Computed values

AlSnTe (space group R-3m) | r²SCAN | cell volume per atom 34 Å³/atom
CuLa₂S₅Sc (space group Cmc2₁, #36), non-spin-polarized | r²SCAN+rVV10 | cell volume per atom 21 Å³/atom
F₄NiSnTh₂ (space group R3m, #160) | HSE | cell volume per atom 16 Å³/atom
tetragonal perovskite barium metatitanate | r²SCAN | cell volume per atom 13 Å³/atom; vs measured: volume 12.86 Å³/atom (diffraction)
GeMo₉ (space group P2/m, #10) | r²SCAN | cell volume per atom 15 Å³/atom
Ga₂PtS₆Si (space group P1̄, #2) | r²SCAN+rVV10 | cell volume per atom 21 Å³/atom
O₁₁Sb₂Zr₄ (space group C2/c, #15) | r²SCAN | cell volume per atom 13 Å³/atom
HfOTi₂ (space group Cmmm, #65) | r²SCAN | cell volume per atom 14 Å³/atom